Task: estimate the PET-MAD-S 1.6 (machine-learned potential) result for Ga4Al2P5Sb (No. 6) (remark: without LO-TO splitting).
Answer: highest zone-center phonon 443 cm-1

Task: estimate the DFT (PBE) result for ScInGaN3 (No. 156).
Answer: volume 12 Å³/atom

Task: estimate the rigid-ion Morse (force field) result for Ca4ZnO5 (No. 139).
Answer: lowest optical phonon at the zone centre (negative if imaginary) -180.4 cm⁻¹

Task: estimate the DFT (PBE) result for Ba2YbSbO6 (No. 225) (remark: 4f levels left out).
Answer: shear modulus (Hill average) 86.05 GPa, Young's modulus (Hill average) 212.8 GPa, elastic constant C11 262.5 GPa, elastic constant C12 70.80 GPa and elastic constant C44 80.08 GPa

Q: What does PET-MAD-S 1.6 (machine-learned potential) give for ZrO2 (Pca21) (-1% biaxial strain in the (001) plane)?
A: The volume is 11 Å³/atom.
Experimentally, unstrained ZrO2 (Pca21) has a volume of 11.28 Å³/atom (diffraction).

Q: What does mBJ give for GeSi2O6 (No. 5) (remark: doubtful)?
A: The hole mass (harmonic mean over directions) is 4.088 m_e.

Task: estimate the PBE+D3(BJ) result for CuP2SbSe6 (No. 163) ((11-20)-plane biaxial strain: +0.8%) (remark: doubtful).
Answer: hole mass (harmonic mean over directions) 0.415 m_e

Q: What does SevenNet-l3i5 (machine-learned potential) give for HfTiVN3 (No. 164) (ordered P-3m1 structure with 33% unlike-atom pairs)?
A: The volume is 10 Å³/atom.